With optB88-vdW, we obtain for GeNb2GaSb2 (P-4m2) a DOS near EF (about ±0.4 eV) of 0.375 states/eV per atom.
With rMS-RPBEl, we obtain for CuAuIn4 (P4/mmm) a cell volume per atom of 22 A^3/atom.
With DFT (PBEsol), we obtain for TiZrZn2 (Fm-3m) (on the lattice of HfZrZn2) (remark: doubtful) an electrical resistivity at 300 K of 37 μΩ-cm.
With MACE-MPA-0 (machine-learned potential), we obtain for MgTi2C (P6_3/mmc) a polycrystalline shear modulus in the Voigt-Reuss-Hill approximation of 50.48 GPa, a Young's modulus (Voigt–Reuss–Hill average) of 132.5 GPa, a C11 of 207.7 GPa, a C12 of 107.0 GPa, a C13 of 65.93 GPa and a C33 of 178.5 GPa.
Calculations on FeRu3Pt8 (C2/m) with DFT (PBEsol) (remark: not the ground state; doubtful) yield a DOS near EF (about ±0.4 eV) of 1.124 states/eV per atom and a ΔE_mix vs. I4/mmm RuPt2 and I4/mmm FePt2 of 2.107 meV atom⁻¹.
With MACE-MPA-0 (machine-learned potential), we obtain for VCrIr3Co3 (P-6m2) an E_f of -0.2 eV per atom.
With r2SCAN meta-GGA, we obtain for In3AlPSb3 (R3m) an E_f of -0.3 eV per atom.
With HISS, we obtain for AgCuF6 (R-3) ((11-20) plane strained biaxially by +1.2%) a cell volume per atom of 13 A^3/atom.
Calculations on ZnCdTe2 (P-4m2) with mBEEF yield a cell volume per atom of 32 A^3/atom.
With TPSS, we obtain for Sc2AgSn (Fm-3m) a DOS near EF (about ±0.2 eV) of 1.100 states/eV per atom and an average Fermi velocity of 1.864 10⁵ m/s.
With DFT (PBEsol), we obtain for KC (Immm) a calculated minimum vertical band gap of 3.209 eV.
With r2SCAN meta-GGA, we obtain for CsKSb2O4 (C2) a cell volume per atom of 23 A^3/atom.
Calculations on Ta3Se2 (I4/mmm) with vdW-DF3-opt1 yield a DOS near EF (about ±0.4 eV) of 0.530 states/eV per atom.
With LDA+U, we obtain for Mg2CdZnTe4 (P-4m2) (+3% biaxial strain in the (110) plane, other dimensions held) (remark: without LO-TO splitting) a highest Γ-point phonon frequency of 276 cm⁻¹.
Calculations on Ti5Mo3 (Cmmm) with HSE06 hybrid DFT yield a calculated Eg of 0.0 eV. Measurements on Ti0.625Mo0.375 (alloy, bcc, Im-3m) find a band gap of 0 eV (a metal, no gap).
Calculations on Rb2Li2SiO4 (C2/m) with r2SCAN meta-GGA yield a mean bond length between the Si site and its 6 nearest neighbours of 1.910 Å.
Calculations on manganese monotelluride (Cmc2_1) (+0.8% uniaxial deformation along [100]) with HSE06 hybrid DFT yield a cell volume per atom of 33 A^3/atom. When unstrained MnTe (P63/mmc) is measured, the volume is 25.08 Å³/atom (diffraction).
Calculations on LaAsS2 (Cm) with DFT (PBEsol) (remark: without LO-TO splitting) yield a highest Γ-point phonon frequency of 349 cm⁻¹.
Calculations on Cd2Ge (Fm-3m) with PET-MAD-S 1.6 (machine-learned potential) yield an E_f of 0.1 eV per atom.
Calculations on ZrMoGe4 (Cmmm) (in the WMoGe4 lattice) with r2SCAN meta-GGA yield an electrical resistivity at 300 K of 16 μΩ-cm.
With r2SCAN meta-GGA, we obtain for SrZnGa (P63/mmc) an E_f of -0.4 eV per atom.
With r2SCAN meta-GGA, we obtain for Sn2Ge3 (R3m) a DOS near EF (about ±0.2 eV) of 0.033 states/eV per atom.
Calculations on VSnS3Se (Pm) with rVV10 yield a magnetic moment per atom of 0.1 μ_B/atom.
Calculations on TaMoSiC3 (P3m1) with DFT (PBEsol) yield a DOS near EF (about ±0.2 eV) of 0.512 states/eV per atom, a polycrystalline shear modulus in the Voigt-Reuss-Hill approximation of 72.59 GPa, a Young's modulus (Voigt–Reuss–Hill average) of 196.5 GPa, a C11 of 361.7 GPa, a C12 of 138.5 GPa and a C13 of 149.6 GPa.